zinc-blende indium phosphide [F-43m], (001)-plane biaxial strain: -1% / PBE+D4 / calculated band gap: 0.64 eV; vs lab value: unstrained InP (zincblende, F-43m): band gap 1.34 eV (298 K, direct)
TaSn2S3Se3 [P3m1] / DFT-PBE / calculated band gap: 0.00 eV
TiCoSi [P-62m], -3.6% (11-20) biaxial strain, out-of-plane dimension fixed / DFT-PBE / calculated band gap: 0.00 eV
rock-salt indium antimonide [Fm-3m] / DFT-HSE06 / calculated band gap: 0.00 eV; vs lab value: InSb (cubic, F-43m): band gap 0.18 eV (300 K)
CsNaBeF4 [P6_3] / MS2 / calculated band gap: 6.86 eV
PbHgSSe [Pmm2] / SCAN / calculated band gap: 0.00 eV
Li2TiWO6 [R3], uniaxial [0001] strain of -1.5% / PBEsol+U / calculated band gap: 2.92 eV
δ2-molybdenum mononitride, uniaxial [1-100] strain of +2% / DFT-PBEsol / calculated band gap: 0.00 eV; vs lab value: unstrained MoN (P63mc): band gap 0 eV (a metal, no gap)
VO2 [Pnma], +1.8% shear strain between [100] and [001] / DFT-PBEsol / calculated band gap: 0.00 eV; vs lab value: unstrained VO2 (monoclinic): band gap 0.7 eV (semiconducting phase below 67 C)
HfGe4SiN8 [R3m], +1.6% biaxial strain in the (10-10) plane / HSE06@PBE / calculated band gap: 2.84 eV
zinc-blende SnC [F-43m] / PBE0 / calculated band gap: 2.30 eV
Pb2ZrTiO6 [Amm2] / PBE0 / calculated band gap: 4.04 eV